Computed values

Q: What does vdW-DF-cx give for Sn2Rh (I4/mcm) (+2% (001) biaxial strain)?
A: The volume is 20.5 Å³/atom.
Experiment gives unstrained Sn2Rh (I4/mcm) a volume of 19.25 Å³/atom (diffraction).

Q: What does PET-MAD-S 1.6 (machine-learned potential) give for ScGaMgSe2Te2 (C2) (remark: without LO-TO splitting)?
A: The highest phonon wavenumber at q = 0 (without LO–TO splitting) is 278 1/cm.

Task: estimate the r2SCAN meta-GGA result for TiAuZn2 (P4/mmm).
Answer: DOS within ~0.2 eV of E_F 0.871 states/eV per atom and mean magnitude of the group velocity on the Fermi surface 3.806 10⁵ m/s

Q: What does DFT-LDA give for Sn4STe3 (R-3m) (remark: without LO-TO splitting)?
A: The highest phonon wavenumber at q = 0 (without LO–TO splitting) is 187 1/cm.

Task: estimate the DD-RSH-CAM result for SnSi5N8 (Pm).
Answer: theoretical electronic band gap 5.54 eV

Q: What does DFT (PBEsol) give for Li2GeO3 (Cc)?
A: The volume is 10.6 Å³/atom.
In experiments on Li2GeO3 (Cmc21), the volume is 10.66 Å³/atom (diffraction).

Q: What does PET-OMat-S (machine-learned potential) give for stannite HgCu2SiTe4 (I-42m) (uniaxial strain ε = +1.6% along [100]) (remark: without LO-TO splitting)?
A: The highest phonon wavenumber at q = 0 (without LO–TO splitting) is 333 1/cm.

Q: What does HSE06+D3(BJ) give for TiSSe (P63mc) (with the lattice vectors of SnSSe)?
A: The theoretical lowest direct band-gap energy E_dir is 0.899 eV.

Q: What does MGGAC give for SnSeTe (P-3m1) (with the lattice vectors of PtSeTe)?
A: The DOS within ~0.2 eV of E_F is 0.326 states/eV per atom.

Q: What does WC give for AlNbTa (I4mm)?
A: The theoretical electronic band gap is 0.00 eV.

Task: estimate the PET-OMAD-S (machine-learned potential) result for Al9WNbAg (Fmm2).
Answer: volume 15.7 Å³/atom

Q: What does MACE-MPA-0 (machine-learned potential) give for BiIn4Sb3 (I4mm) (at 1.5 GPa)?
A: The lowest ω_opt(Γ) (< 0 if imaginary) is 31.93 1/cm.

Task: estimate the SevenNet-l3i5+D3(BJ) (machine-learned potential) result for ZnCdAl2Cl8 (P1).
Answer: lowest ω_opt(Γ) (< 0 if imaginary) 32.33 1/cm

Q: What does r²SCAN+SOC give for AgPdZr4 (Cmmm) (with the lattice vectors of Zr4PdCu)?
A: The DOS within ~0.2 eV of E_F is 0.530 states/eV per atom.

Task: estimate the DFT (PBEsol) result for MoSiB4 (P6/mmm) (on the lattice of MoAlB4).
Answer: DOS within ~0.2 eV of E_F 0.483 states/eV per atom, free-carrier plasma energy averaged over all directions 6.617 eV, in-plane Drude plasma frequency 7.091 eV, ħω_p,c 5.549 eV, product of resistivity and electron mean free path, averaged over directions 6.627 10⁻¹⁶ Ω m² and resistivity–mean free path product in the basal plane 5.845 10⁻¹⁶ Ω m²

Task: estimate the HSE06 hybrid DFT result for In2MgPd3 (P-3m1).
Answer: formation enthalpy -0.82 eV atom⁻¹

Task: estimate the DFT (PBEsol) result for VZr3P4 (P3m1).
Answer: formation enthalpy -1.28 eV atom⁻¹

Task: estimate the DFT (PBEsol) result for InAl3Si2O10 (Pnn2).
Answer: theoretical electronic band gap 4.13 eV

Q: What does DFT (PBEsol) give for PtCaP (P63/mmc)?
A: The volume is 19.6 Å³/atom.

Q: What does TM give for ZnHg4S3Se2 (R3m)?
A: The formation enthalpy is -0.21 eV atom⁻¹.

Task: estimate the PET-OMat-S (machine-learned potential) result for Cd3Zn2Te5 (I-4m2).
Answer: polycrystalline shear modulus in the Voigt-Reuss-Hill approximation 15.89 GPa, E_Hill 41.71 GPa, C11 61.38 GPa, C12 18.11 GPa, C13 31.00 GPa and C33 51.00 GPa

Q: What does DFT (PBEsol) give for HgCdC4N4S4 (I-4) (+3% uniaxial strain along [100], other dimensions held) (remark: without LO-TO splitting)?
A: The highest phonon wavenumber at q = 0 (without LO–TO splitting) is 2161 1/cm.
As measured, unstrained HgCdC4N4S4 (I-4) has a highest zone-centre phonon of 2120 cm⁻¹ (FTIR absorption).

Q: What does DFT (PBEsol) give for Al4Ir5RuMo2 (I4/mmm) (uniaxial strain ε = +1.6% along [100])?
A: The volume is 13.8 Å³/atom.

Task: estimate the DFT (PBEsol) result for LiAlSe2 (P-3m1).
Answer: static ε_r 16.2